DFT results

1. Ru2NiCu (P4/mmm), neutral antisite copper on the ruthenium sublattice (Cu_Ru), cell size N_atoms = 36: DFT-PBEsol density of states N(E) averaged over approximately E_F ± 0.4 eV 1.218 states/eV per atom
2. CoCu6Al (Pmmm), nickel at the cobalt position (Ni_Co), 1 out of 4: DFT-r2SCAN lattice parameter a 3.621 Å, cell parameter along the b axis 3.635 Å, c 7.120 Å, mean dopant–neighbour distance over the 12 closest atoms 2.526 Å, lattice volume change on a per-atom basis -0.382 %
3. Ga2Al4P3As3 (Cm), antimony at the phosphorus position (Sb_P) (site 3 of 3), 1 out of 6: DFT-r2SCAN lattice parameter a 20.67 Å, cell parameter along the b axis 3.983 Å, c 6.900 Å, mean dopant–neighbour distance over the 4 closest atoms 2.581 Å, lattice volume change on a per-atom basis 3.163 %
4. Cs3RbCd2Sn2Te8 (P222): DFT-r2SCAN hole effective mass (harmonic mean over directions) 0.621 m_0, ΔE_mix vs. I-42m Rb2CdSnTe4 and I-42m Cs2CdSnTe4 1.912 meV atom⁻¹
5. K2TlPO4(100) slab (Imm2), 11.3-Å-thick slab: DFT-HSE06 ⟨d_NN⟩ 1.932 Å, distance between the top and bottom atomic planes of the slab 10.62 Å, minimum nearest-neighbour distance 1.521 Å
6. InGa5Sb6 (R3), neutral Sb interstitial, 24-atom cell: AM05 calculated E_LUMO − E_HOMO 0.000 eV
7. NaFeGe2O6 pyroxene(110) slab, 13.1-Å-thick slab: DFT-r2SCAN (remark: not the ground state) specific surface energy 0.68 J m⁻²
8. Hf5TiC2N4 (P-3m1), neutral Ti-on-Hf antisite (site 2 of 3), 36-atom cell: HSEsol density of states N(E) averaged over approximately E_F ± 0.4 eV 0.199 states/eV per atom
9. Ni4CuSe8(001) slab (F-43m), 9.9-Å-thick slab: DFT-HSE06 WF 5.50 eV
10. ordered AgCl0.5Br0.5(110) slab (I-42d), 8.5-Å-thick slab: DFT-HSE06 calculated smallest direct gap 2.822 eV
11. Nb3Te4 (P63/m): DFT-r2SCAN lattice parameter a 10.81 Å, c 3.665 Å; vs observed: a = 10.671, c = 3.647 Å (diffraction)
12. YSc3Ru6Ni2 (R3m): MACE-MPA-0 (machine-learned potential) atomic volume 16.3 A^3/atom
13. AlGa7P4As4 (P-1): GFN1-xTB (tight binding) (remark: doubtful: it includes the strain energy of another functional's geometry) ΔE_mix vs. C2/m Al2PAs and C2/m Ga2PAs -20.36 meV atom⁻¹
14. YIrZn4 (F-43m), neutral antisite zinc on the iridium sublattice (Zn_Ir), 24-atom cell, μ_i = μ_i(pure element): rev-vdW-DF2 (remark: doubtful: it includes the strain energy of another functional's geometry) formation enthalpy 2.64 eV
15. Sc2PtPdGa4 (Amm2), (010) surface, 4.2 Å film: DFT-HSE06 WF 4.23 eV
16. Pb7S5SeTe (Imm2), neutral missing sulfur atom (v_S) (site 3 of 5), cell size N_atoms = 28: DFT-HSE06 calculated widest band gap in the vicinity of the Fermi level 0.663 eV, calculated E_LUMO − E_HOMO 0.663 eV
17. BaCaLa (P4/nmm): DFT-HSE06 density of states N(E) averaged over approximately E_F ± 0.4 eV 1.168 states/eV per atom
18. InAl6P4As3 (R3m), neutral antisite indium on the aluminum sublattice (In_Al) (site 3 of 6), 42-atom cell, μ_i = μ_i(pure element): PET-OMAD-S (machine-learned potential) formation enthalpy 0.60 eV
19. TaS2H (R3m), 2D form, 4L: TASK (remark: doubtful) valence band maximum below the vacuum level 6.58 eV
20. ScPt3Ga3(0001) slab (R-3), 11.7-Å-thick slab: DFT-PBEsol WF 3.09 eV
21. CaAlAsO(11-20) slab (P63mc), 3.9-Å-thick slab: DFT-PBEsol specific surface energy 0.78 J m⁻²
22. SnSi5C3Ge3 (Pmm2): HSEsol density of states N(E) averaged over approximately E_F ± 0.4 eV 0.049 states/eV per atom
23. RaThN2 (P63/mmc), neutral missing thorium atom (v_Th), cell size N_atoms = 32: r2SCAN+D3(BJ)-ATM net spin magnetic moment per cell 4 μ_B, max. atomic spin moment m_s 0.537 μ_B
24. Cr2Mn, film with its surfaces parallel to the (0001) planes, thickness ≈ 12 Å, indexed as {111} in the underlying cubic cell, W substituted for the outermost Cr: DFT (LDA) (remark: doubtful) WF 4.09 eV
25. Cs2NaFeBr6 (I4/mmm), neutral sodium self-interstitial (Na_i), 30-atom cell, μ_i = μ_i(pure element): PET-OMat-S (machine-learned potential) (remark: not the ground state) formation enthalpy -1.85 eV
26. Nb10PtAu (P-1): DFT-PBEsol formation energy per atom -0.15 eV atom⁻¹
27. Te4O4SeS3 (Cm): rev-vdW-DF2 (remark: doubtful: it relaxed to a cell whose proportions differ from the given one's by over 8%) atomic volume 18.7 A^3/atom
28. m-lanthanum vanadate, tungsten at the vanadium position (W_V), 1 out of 4: DFT-r2SCAN net spin magnetic moment per cell 1 μ_B, max. atomic spin moment m_s 0.702 μ_B
29. Ag2MnGeTe4 (I-42m): DFT-PBEsol density of states N(E) averaged over approximately E_F ± 0.4 eV 0.340 states/eV per atom, spin polarization near E_F 13.87 %, max. atomic spin moment m_s 3.955 μ_B
30. ordered InTe0.5Se0.5 (Cm): rVV10 (remark: doubtful: it relaxed to a cell whose proportions differ from the given one's by over 8%) electron effective mass m* 0.14 m_0
31. CdZn6O7 (Imm2), neutral O vacancy (site 4 of 4), 28-atom cell, from the pure elements: MACE-MPA-0+D3(BJ) (machine-learned potential) formation enthalpy 3.29 eV
32. Os2PO5 (I41/amd): DFT-PBEsol atomic volume 11.6 A^3/atom